Simulation summary

crystal & space group & case & functional & average volume per atom [Å3/atom] & experiment \\
\hline
tetragonal Rb$_2$AgF$_5$ & P4/mmm & uniaxially strained by -1% along [100] & PET-OMat-S (machine-learned potential) & 20.9 & - \\
orthorhombic Hf$_2$ZnO & Cmcm & - & DFT-PBEsol & 14.6 & - \\
MnFe & P4/mmm & - & MEAM (force field) & 12.1 & - \\
rhombohedral Ni$_5$Cu$_3$ & R$\bar{3}$m & - & SevenNet-0 (machine-learned potential) & 11.1 & - \\
monoclinic BaBiO$_3$ & C2/m & uniaxially strained by +4.5% along [001] & DFT-PBEsol & 16.7 & unstrained BaBiO3 (C2/m): volume 16.51 Å³/atom (diffraction) \\
Cd5Mg2S6Se & R3m & - & PET-OMat-S+D3(BJ) (machine-learned potential) & 24.8 & - \\
hexagonal FeS & P6$_3$/mmc & - & DFT (LDA) & 11.5 & FeS (P-62c): volume 15.10 Å³/atom (diffraction) \\
Ti5Pt & Cmmm & - & PET-MAD-S 1.6 (machine-learned potential) & 16.6 & - \\
tetragonal Au$_2$Ag$_2$Ga & P4/mbm & uniaxially strained by -3% along [110] & DFT-PBEsol & 17.8 & - \\
tetragonal IrCu$_5$ & P4/mmm & - & DFT (LDA) & 11.5 & - \\
monoclinic SrCaRh$_2$O$_6$ & C2/m & - & DFT-r2SCAN & 11.6 & - \\
orthorhombic Co$_5$Ge$_3$ & Cmmm & +2.4% biaxial strain parallel to (010) & PET-OMat-S (machine-learned potential) & 12.0 & - \\